Compound, Symmetry, Case, Theory, Volume per atom [Å³/atom], observed
α-PbO2-type GeO2, Pbcn, -, DFT (PBEsol), 9.2, GeO2 (P42/mnm): volume = 9.26 Å³/atom (diffraction)
tetragonal Pt-Au compound Pt5Au, P4/mmm, P = 15 GPa, HSE06 hybrid DFT, 14.7, -
Al2NiSi, P63/mmc, -, MACE-MPA-0 (machine-learned potential), 14.1, -
Ga2In2As2PSb, P2, -, DFT (PBEsol), 26.1, -
KLiPdCl6, P312, -1.6% biaxial strain in the (11-20) plane, mBEEF, 26.3, -
tetragonal YCo2Ge2 (yttrium cobalt germanide), I4/mmm, "(001) biaxial strain, ε = -1.5%", HSE06 hybrid DFT, 15.1, -
Mg2SeTe, P-4m2, -, MS-PBEl, 30.6, -
PdIn, P63/mmc, -, HSE06 hybrid DFT, 20.3, -